PBEsol run on Na3As-type trilithium phosphide, (11-20) plane strained biaxially by +1%, remaining dimensions unchanged finished: lowest ω_opt(Γ) (< 0 if imaginary) = 125.5 1/cm
PBEsol run on V3PdCu3Mg (P4mm), (001)-plane biaxial strain: -1.2% finished: energy relative to the unstrained structure = 1.867 meV per atom, average in-plane stress (σxx + σyy)/2 (tensile > 0) = -1.870 GPa
PBE+U run on CsGaVO4 (Imm2) finished: maximum spin magnetic moment on a single atom = 0.940 μB
WC run on Ag2Cu7Sn2In (P3m1) finished: cell volume per atom = 14.9 Å³ per atom
PET-MAD-S 1.6 (machine-learned potential) run on Cs2Zn2Sb2SeS5 (Cm) finished: lowest ω_opt(Γ) (< 0 if imaginary) = -66.48 1/cm
PBEsol run on KBe2BO3F2 (R32), under an applied pressure of 5 GPa finished: calculated bandgap energy = 7.12 eV; vs measured: KBe2BO3F2 (R32) at ambient pressure: optical gap 8.45 eV (UV absorption edge)
PET-OMat-S (machine-learned potential) run on VHf2NbO8 (Cmm2) finished: lowest ω_opt(Γ) (< 0 if imaginary) = 65.08 1/cm
r2SCAN run on h-boron nitride, (0001)-plane biaxial strain: -1% finished: calculated min. direct gap = 4.266 eV; vs measured: BN (hexagonal (h-BN), P63/mmc): smallest direct gap 6.4 eV (film, 300 K, photocurrent spectroscopy)
PET-OMAD-S (machine-learned potential) run on paraelectric LN, under an applied pressure of 12 GPa finished: cell volume per atom = 9.9 Å³ per atom; vs measured: LiNbO3 (R-3c) at ambient pressure: volume 10.29 Å³/atom (diffraction)
rigid-ion Morse (force field) run on TiSiO4 (titanium orthosilicate) (Pmc2_1) finished: lowest ω_opt(Γ) (< 0 if imaginary) = 28.12 1/cm
PET-OMAD-S (machine-learned potential) run on ordered W0.5Mo0.5N (P3m1), (10-10)-plane biaxial strain: -0.5% finished: cell volume per atom = 9.9 Å³ per atom
RPBE run on Cr4GeS8 (F-43m), same cell size and shape as V4GeS8 finished: maximum spin magnetic moment on a single atom = 2.563 μB
PBEsol run on Mo4RuCo (R-3m), at 6 GPa finished: cell volume per atom = 15.5 Å³ per atom
r2SCAN run on ZnMnSSe (R3m) finished: maximum spin magnetic moment on a single atom = 4.269 μB
PET-OMat-S (machine-learned potential) run on HfW2VO8 (P-4m2) (remark: doubtful: it relaxed to a cell whose proportions differ from the given one's by over 8%) finished: cell volume per atom = 13.3 Å³ per atom
PBE run on AgAu2 (Cmcm), (001)-plane biaxial strain: +1% finished: density of states within about 0.2 eV of the Fermi energy = 0.289 states/eV per atom, energy relative to the unstrained structure = 1.045 meV per atom, average in-plane stress (σxx + σyy)/2 (tensile > 0) = 0.754 GPa